Calculated properties

Crystal & Space group & Case & Functional & Remark & Result & measured \\
\hline
Mg2GaPN4 & Pmn21 & +1.6% biaxial strain in the (001) plane, other dimensions held & M05 & - & computed smallest direct gap 4.978 eV & - \\
RbKMgH4 & I4mm & at 5 GPa & PBEsol+D4 & - & V/N 13.5 Å3/atom & - \\
AlZn$_{3}$ & R$\bar{3}$m & -1.5% (0001) biaxial strain & HSE & doubtful: it relaxed to a cell whose proportions differ from the given one's by over 8% & lowest ω$_{opt}$(Γ) (< 0 if imaginary) 96.69 cm⁻¹ & - \\
WV$_{3}$C$_{4}$ & P$\bar{6}$m2 & - & PET-OMAD-S (machine-learned potential) & - & V/N 9.3 Å3/atom & - \\
Hf$_{3}$ZrRh$_{2}$ & P4/mmm & - & r²SCAN & - & ρλ product along [001] 22.38 10⁻¹⁶ Ω m² & - \\
4H-zinc monosulfide & P6$_{3}$mc & uniaxial strain ε = +1.6% along [0001] & MGGAC & - & computed band gap 3.27 eV & unstrained ZnS (4H, P63mc): band gap = 3.85 eV \\
α-stannous sulfide & - & +3% (001) biaxial strain & HISS & - & V/N 25.8 Å3/atom & unstrained SnS (Pnma): volume = 24.31 Å³/atom (diffraction) \\
CoAs$_{2}$O$_{6}$ & P$\bar{3}$1m & - & HSE & not the ground state & maximum spin magnetic moment on a single atom 2.757 μ_B & ordered moment = 2.66 μB (for Co, low-temperature neutron powder diffraction) \\
Cd$_{6}$Te$_{3}$S$_{2}$Se & Cm & - & MS2 & doubtful: it includes the strain energy of another functional's geometry & E$_{f}$ -0.48 eV/atom & - \\
MgTe & Fm-3m & +0.5% biaxial strain in the (001) plane & GLLB-SC & - & computed smallest direct gap 3.499 eV & unstrained MgTe (zincblende, F-43m): band gap = 3.4 eV (direct, low temperature) \\
CaOF & C2/m & - & GGA-PBEsol & doubtful & directionally averaged hole effective mass (harmonic mean) 7.751 m0 & - \\
A15 Zr$_{3}$Au & Pm$\bar{3}$n & - & WC & doubtful: it includes the strain energy of another functional's geometry & E$_{f}$ -0.39 eV/atom & - \\
CuAu-ordered GaAlN$_{2}$ & P$\bar{4}$m2 & at 3 GPa & r²SCAN & - & computed smallest direct gap 3.470 eV & - \\
VWRh$_{6}$ & P4/mmm & - & r²SCAN & - & lattice constant a 5.380 Å; unit-cell parameter c 3.806 Å; theoretical density 12.85 g/cm3; average nearest-neighbor distance ⟨d$_{NN}$⟩ 2.682 Å & - \\
MnIr$_{2}$ & Cmmm & uniaxial strain ε = +1.2% along [010] & HSE & - & computed band gap 0.00 eV & - \\
Ti$_{2}$MoSi$_{6}$ & C222 & - & r²SCAN & - & E$_{f}$ -0.51 eV/atom & - \\